Calculated properties

r²SCAN+U predicts that CuZnV2O6 [P-1] has an average volume per atom of 12.2 Å3/atom. r²SCAN gives In5Si2 [P21/m] an average volume per atom of 25.2 Å3/atom. r²SCAN gives Pt2GaB2 [R-3] an average volume per atom of 12.6 Å3/atom. r²SCAN+U gives Mg4CoFe10O20 [I41/a] an average volume per atom of 10.8 Å3/atom. r²SCAN predicts that RhSi3 [C2/c] has an average volume per atom of 14.3 Å3/atom. r²SCAN gives triiron nitride [P4mm] an average volume per atom of 13.5 Å3/atom. In experiments on Fe3N (P6322), the volume is 10.58 Å³/atom (diffraction). r²SCAN predicts that Cu2HfO3 [C2/c] has an average volume per atom of 13.0 Å3/atom. r²SCAN+rVV10 predicts that CuAuSe [C222] has an average volume per atom of 20.7 Å3/atom. r²SCAN+rVV10 gives Si2Bi2Se [P-1] an average volume per atom of 28.9 Å3/atom. r²SCAN+rVV10 gives LaZnSiSb [P21] an average volume per atom of 24.1 Å3/atom. r²SCAN predicts that PbTcO3 [R-3c] has an average volume per atom of 12.6 Å3/atom. r²SCAN predicts that sodium indate [R-3m] has an average volume per atom of 12.4 Å3/atom. r²SCAN gives HfTiCrC [P4mm] an average volume per atom of 14.2 Å3/atom. r²SCAN gives YNiHfN3 [R3m] an average volume per atom of 13.9 Å3/atom. r²SCAN predicts that FeSe2 [P-421m] has an average volume per atom of 25.3 Å3/atom. In the lab, FeSe2 (Pnnm) shows a volume of 16.58 Å³/atom (diffraction). r²SCAN predicts that Mg3ScN3 [P-31m] has an average volume per atom of 12.2 Å3/atom. r²SCAN gives Ti6Ge [P31m] an average volume per atom of 16.7 Å3/atom. r²SCAN predicts that SrMo2SnAs6 [P-1] (spin-unpolarized) has an average volume per atom of 21.7 Å3/atom. r²SCAN+rVV10 gives Zn3CoTe5 [P3] an average volume per atom of 26.4 Å3/atom. r²SCAN gives Sc5MgSi [P2/m] an average volume per atom of 22.8 Å3/atom. r²SCAN+rVV10 gives TlPbOI [C2/m] an average volume per atom of 29.1 Å3/atom. r²SCAN predicts that WNi3Cu2 [Amm2] has an average volume per atom of 11.6 Å3/atom. r²SCAN+rVV10 predicts that Rb2CaMn4P4 [I4/mmm] has an average volume per atom of 21.2 Å3/atom. r²SCAN predicts that Fe5CoGeP2 [Pm] has an average volume per atom of 11.7 Å3/atom. r²SCAN+U predicts that Be4Ni3Al5O16 [P1] has an average volume per atom of 8.3 Å3/atom. r²SCAN+rVV10 predicts that DyAl2PBr6 [P2/c] has an average volume per atom of 31.2 Å3/atom. r²SCAN predicts that AlTi3N5 [P3m1] has an average volume per atom of 10.7 Å3/atom. r²SCAN predicts that SrAlSbO4 [P21/c] has an average volume per atom of 14.9 Å3/atom. r²SCAN predicts that AlMo2N5 [P-3] has an average volume per atom of 14.1 Å3/atom. r²SCAN+rVV10 predicts that ScIn3S6 [I-4m2] has an average volume per atom of 23.4 Å3/atom. r²SCAN+rVV10 gives Cu2HgBeO5 [P2] an average volume per atom of 10.7 Å3/atom. r²SCAN predicts that Ba2AgC [Pbam] has an average volume per atom of 36.1 Å3/atom.